* Se2 Si1 [P-3m1], lattice parameters set to SiS2 values: vdW-DF-cx (remark: without LO-TO splitting) top zone-centre optical mode 499 1/cm [experiment: unstrained Se2 Si1 (bulk chain structure of edge-sharing tetrahedra, Ibam): highest zone-centre phonon 515 cm⁻¹ (Raman)]
* Au1 Pt5 [P4/mmm], -1.2% biaxial strain parallel to (001): EAM (force field) (remark: without LO-TO splitting) top zone-centre optical mode 147 1/cm
* Ca2LaNbO6 [R3]: r²SCAN (remark: without LO-TO splitting) top zone-centre optical mode 723 1/cm
* Cd3 Se4 Te1 Zn2 [Cm], under 2 GPa: HSE06 (remark: without LO-TO splitting) top zone-centre optical mode 223 1/cm
* Li5 O5 V1 [C2/m]: CAM-B3LYP (remark: without LO-TO splitting) top zone-centre optical mode 750 1/cm
* Si1 Ta1 Zr1 [I4/mmm], sheared by +3% between the [001] and [100] axes: PET-MAD-S 1.6 (machine-learned potential) (remark: without LO-TO splitting) top zone-centre optical mode 330 1/cm
* ZrCu2Ga [Fm-3m], -2.25% uniaxial strain along [111], other dimensions held: PBEsol (remark: without LO-TO splitting) top zone-centre optical mode 227 1/cm
* Ag3 Cu2 [Immm]: r²SCAN (remark: without LO-TO splitting) top zone-centre optical mode 189 1/cm
* Bi1 Na1 O6 Ti2 [Imm2], lattice parameters set to NaBiHf2O6 values: r²SCAN (remark: without LO-TO splitting) top zone-centre optical mode 780 1/cm
* zinc-blende CdS [F-43m], +1.6% uniaxial strain along [111]: PBEsol (remark: without LO-TO splitting) top zone-centre optical mode 230 1/cm [experiment: CdS (F-43m): highest zone-centre phonon 246 cm⁻¹ (film, 4.1 nm, 100 K, in situ resonant Raman)]
* TaNi5 [Cmmm]: EAM (force field) (remark: without LO-TO splitting) top zone-centre optical mode 302 1/cm
* Cu3 Sb1 Se4 [P-43m]: PBEsol (remark: without LO-TO splitting) top zone-centre optical mode 203 1/cm
* Nb1 S8 Sn1 W1 Zr1 [P-1]: r²SCAN (remark: without LO-TO splitting) top zone-centre optical mode 357 1/cm
* low cristobalite (SiO2), +2% biaxial strain parallel to (100): r²SCAN (remark: without LO-TO splitting) top zone-centre optical mode 1220 1/cm [experiment: unstrained SiO2 (P41212): highest zone-centre phonon 1196 cm⁻¹ (powder, infrared spectroscopy)]
* Ti3C [R-3c], on the lattice of Ti3O: SevenNet-0 (machine-learned potential) (remark: without LO-TO splitting) top zone-centre optical mode 554 1/cm
* Cu1 Pt1 W1 [P4/nmm]: HISS (remark: without LO-TO splitting) top zone-centre optical mode 238 1/cm